Calculated properties

| compound | space group | case | theory | remark | result | experiment |
|---|---|---|---|---|---|---|
| fcc gold | - | - | PBEsol | - | D(E) averaged from about 0.4 eV below to about 0.4 eV above E$_{F}$ 0.304 states/eV per atom; Hill shear modulus 24.27 GPa; elastic stiffness constant C$_{44}$ 35.32 GPa | shear modulus 27 GPa (fcc), C44 42.4 GPa (single crystal, 300 K) |
| HfSeTe | #156 | free-standing 2D crystal, 5L | rev-vdW-DF2 | doubtful | vacuum work function 5.05 eV | - |
| FeCoTi2 | Fm-3m | - | PBE | - | average volume per atom 13.1 Å³/atom | - |
| BiSb3Te6 | Cm | - | PET-OMAD-S+D3(BJ) (machine-learned potential) | - | average volume per atom 30.1 Å³/atom | - |
| (1 1 0)-oriented ditantalum nitride surface | #141 | 4.6 Å thick film | MACE-MPA-0 (machine-learned potential) | - | surface energy per unit area 2.33 J/m^2 | - |
| Sn5SiGe6 | P31m | - | PET-MAD-S 1.6 (machine-learned potential) | - | average volume per atom 27.5 Å³/atom | - |
| (11-20)-oriented HfWN$_{2}$ surface | #187 | 8.8 Å thick film | PBE | - | average nearest-neighbour interatomic distance 2.129 Å; geometric slab thickness excluding atomic radii 7.553 Å; closest atom–atom distance 2.018 Å | - |
| PbCdSe$_{2}$ | #166 | - | PBEsol | - | bulk modulus 63 GPa | - |